Calculated properties

Calculations on a dilute Cu impurity in Ti5N4 (space group No. 2) with r2SCAN yield a heat of solution of Cu of 2.82 eV, a heat of solution of Cu at saturation of 2.85 eV, a change of volume by one atom of Cu of -0.6 Å³ and an excess of the heat at saturation over that from the element of 0.02 eV.
With HSE06, we obtain for ZrO2 (space group P42/nmc) a theoretical least direct gap of 5.80 eV. Measurements on ZrO2 (tetragonal, P42/nmc) find a smallest direct gap of 5.87 eV (film, nanostructure, 5 nm layers in Al2O3 nanolaminate, Al2O3 absorption subtracted, optical transmission and reflection).
With r2SCAN+rVV10, without spin-orbit coupling, averaged at 300 K, over all directions, we obtain for K2Ba3Hf2O5ClF5 (space group No. 129) a mean hole mass of 1.77 mₑ.
Calculations on Yb6Mg2Sb2Te5 (space group No. 166) with r2SCAN+rVV10 yield a shear modulus of 32 GPa and a Young's modulus of 77 GPa.
With r2SCAN, we obtain for the ordered Hf0.75Zr2.25O(11-20) surface (space group No. 155) a surface energy of 1.95 J/m².
Calculations on MnCu3 (space group Pm-3m) with r2SCAN yield an energy of the cheapest swap of two unlike atoms of -0.20 eV.
Calculations on Cu3HfTa3O12 (space group R-3) with r2SCAN yield a volume of 11.5 Å³ per atom.
Calculations on K2Pb2O3 (space group I213) with HSE06 yield a volume of 22.1 Å³ per atom. Experimentally, K2Pb2O3 (I213) has a volume of 21.31 Å³/atom (diffraction).